Formula  Space group  lab value  Functional  Remark  Result
CaO$_5$WZn  C2/m  -  r2SCANh  -  theoretical least direct gap 4.34 eV; theoretical band gap with spin-orbit coupling 4.32 eV; density 4.55 g/cm³; energy above competing phases 149 meV/atom
MoO$_3$  P2$_1$2$_1$2$_1$  MoO3 (orthorhombic alpha-MoO3, Pnma): smallest direct gap 3.2 eV (nanostructure, diffuse reflectance spectroscopy)  HSE06  -  theoretical least direct gap 3.12 eV
Pr(SeH)Se  P63/m  -  HSE06  4f levels left out  theoretical least direct gap 1.51 eV
Li2SiTeS2  Cmc21  -  HSE06+D3  -  theoretical least direct gap 3.35 eV; theoretical band gap with spin-orbit coupling 3.26 eV; density 3.07 g/cm³; energy above competing phases 23 meV/atom